First-principles data

compound; symmetry; theory; result; expt.
tetragonal NaLa5S8; No. 82; r²SCAN; volume 24.0 Å³ per atom; -
monoclinic Gd2Sc2OsCl4; No. 15; r²SCAN; volume 24.6 Å³ per atom; -
tetragonal CdZnSiTe4; No. 82; HSEsol; calculated band gap 1.78 eV; -
trigonal Tl2GeF6; No. 164; PBE0; net moment 0.00 μB per atom; -
hexagonal Be3BN3; No. 173; r²SCAN; volume 7.1 Å³ per atom; -
trigonal KAu3S2; No. 164; r²SCAN; "density 7.10 g/cm³; energy above competing phases 16 meV/atom; cohesive energy 3.33 eV/atom"; -
tetragonal BeSiN2; No. 92; r²SCAN; "density 3.12 g/cm³; energy above competing phases 27 meV/atom; cohesive energy 5.88 eV/atom"; BeSiN2 (wurtzite, P63mc): density 3.24 g/cm³ (X-ray density)
orthorhombic NaLiMnO2; No. 24; PBEsol; net moment 0.00 μB per atom; -
Hg2PBrCl; C2/m; r²SCAN; "density 7.26 g/cm³; energy above competing phases 5 meV/atom; cohesive energy 1.89 eV/atom"; -
LiCr5S8; P-1; r²SCAN; calculated band gap 0.91 eV; -
Ta2O5; I41/amd; r²SCAN; volume 13.8 Å³ per atom; Ta2O5 (Pmmm): volume 12.73 Å³/atom (diffraction)
orthorhombic GdScCu4; No. 51; PBE; "largest atomic moment 6.99 μB; magnetisation 0.00 T; size of the spin polarisation at Fermi level 0.0 %; lead of parallel spins over the best other order -5 meV per magnetic atom"; -